DFT results

crystal  symmetry  case  functional  remark  result  experimental value
CaPdPO6  P312, trigonal  -  r2SCAN+rVV10  doubtful: the average over energy may be far from the value at the Fermi level itself, and can even change the other way  density of states within about 0.2 eV of the Fermi level 0.657 states/eV per atom  -
ZrTaSiGe  Pmmm, orthorhombic  -  LDA  -  density of states within about 0.2 eV of the Fermi level 0.509 states/eV per atom; mean Fermi velocity 5.801 10⁵ m/s  -
ScSb  P6_3/mmc, hexagonal  starting from the wurtzite structure  r2SCAN+D3(BJ)-ATM+SOC  -  density of states within about 0.2 eV of the Fermi level 0.091 states/eV per atom; energy relative to the rocksalt structure 243.9 meV/atom  -
V3RhPt4  Amm2, orthorhombic  -  GGA-PBEsol  -  density of states within about 0.2 eV of the Fermi level 1.012 states/eV per atom  -
UCu2Si2  P4/nmm, tetragonal  biaxially strained by +1% in the (100) plane  GGA-PBEsol  -  density of states within about 0.2 eV of the Fermi level 1.558 states/eV per atom; spin polarisation near the Fermi level 79.33 %; largest spin moment on one atom 1.909 μB; energy relative to the unstrained cell 1.971 meV/atom; mean in-plane stress, positive in tension 1.988 GPa  unstrained UCu2Si2 (I4/mmm): ordered moment 2 μB (for U, neutron powder diffraction)
CoPtCuAl6  P4mm, tetragonal  -  TASK  -  density of states within about 0.2 eV of the Fermi level 0.414 states/eV per atom  -
V4CrMn  P4/mmm, tetragonal  -  LDA  -  density of states within about 0.2 eV of the Fermi level 0.808 states/eV per atom  -
CaSiSe3  Pm-3m  -  HISS  -  density of states within about 0.2 eV of the Fermi level 0.343 states/eV per atom  -
Pd6CdSb  P4/mmm, tetragonal  constrained to the Pd6InSb lattice  GGA-PBEsol  -  density of states within about 0.2 eV of the Fermi level 0.688 states/eV per atom  -
Au2CuSn4  C2/m, monoclinic  -  r²SCAN  -  density of states within about 0.2 eV of the Fermi level 0.320 states/eV per atom  -
V2CrN  P6_3/mmc, hexagonal  constrained to the Ti2CrN lattice  optPBE-vdW  -  density of states within about 0.2 eV of the Fermi level 1.014 states/eV per atom; spin polarisation near the Fermi level -7.54 %; largest spin moment on one atom 2.395 μB  -
FeNiAs  P-62m, hexagonal  uud spin arrangement  optB86b-vdW  -  density of states within about 0.2 eV of the Fermi level 0.818 states/eV per atom; spin polarisation near the Fermi level -15.85 %; largest spin moment on one atom 2.084 μB; energy relative to the parallel start 15.15 meV per Fe atom  -
Y4InS3  I4/mmm, tetragonal  -  r2SCAN+SOC  -  density of states within about 0.2 eV of the Fermi level 0.250 states/eV per atom  -
Co3CuAl4  P2/m  +2.4% uniaxial strain along [001]  r²SCAN  -  density of states within about 0.2 eV of the Fermi level 0.498 states/eV per atom; energy relative to the unstrained cell 5.343 meV/atom; uniaxial stress, positive in tension 6.016 GPa  -
LaAuSbBi  Pmm2  -  vdW-DF-C09  doubtful  density of states within about 0.2 eV of the Fermi level 0.335 states/eV per atom  -
Y3PdNiCuSi3  P-6  -  GGA-PBEsol  -  density of states within about 0.2 eV of the Fermi level 0.318 states/eV per atom; shear modulus (Hill average) 61.20 GPa; Young's modulus (Hill average) 156.3 GPa; elastic constant C11 178.3 GPa; elastic constant C12 71.04 GPa; elastic constant C13 90.38 GPa  -
Pd5In  C2/m  -  r2SCAN+SOC  -  density of states within about 0.2 eV of the Fermi level 0.752 states/eV per atom  -
D022 VPd3  I4/mmm  -  r²SCAN  not the ground state  density of states within about 0.2 eV of the Fermi level 0.817 states/eV per atom; mean Fermi velocity 3.296 10⁵ m/s; spin polarisation near the Fermi level 43.91 %; largest spin moment on one atom 1.407 μB  -
Pd4InSn2Sb  I4/mmm, tetragonal  constrained to the Au4InSn2Sb lattice  r2SCAN+rVV10  doubtful  density of states within about 0.2 eV of the Fermi level 0.588 states/eV per atom  -
FeB-type TiSi  Pnma, orthorhombic  shear strain of +3% between the [010] and [001] directions  rMS-RPBEl  -  density of states within about 0.2 eV of the Fermi level 0.294 states/eV per atom; energy relative to the unstrained cell 3.992 meV/atom; shear stress 2.845 GPa  -
CuWS2Se2  P-3m1, trigonal  -  r2SCAN+rVV10  -  density of states within about 0.2 eV of the Fermi level 0.765 states/eV per atom  -
D0a TaNi3  -  biaxially strained by -0.5% in the (001) plane  GGA-PBEsol  -  density of states within about 0.2 eV of the Fermi level 0.608 states/eV per atom; energy relative to the unstrained cell 0.788 meV/atom; mean in-plane stress, positive in tension -2.030 GPa  -
Zr3S3Se2Te  P3m1, trigonal  biaxially strained by -0.8% in the (0001) plane  r2SCAN+D3(BJ)  -  density of states within about 0.2 eV of the Fermi level 0.180 states/eV per atom; energy relative to the unstrained cell 1.333 meV/atom; mean in-plane stress, positive in tension -1.010 GPa  -
WAlSe4  Cmmm  -  r2SCAN+rVV10  -  density of states within about 0.2 eV of the Fermi level 0.659 states/eV per atom  -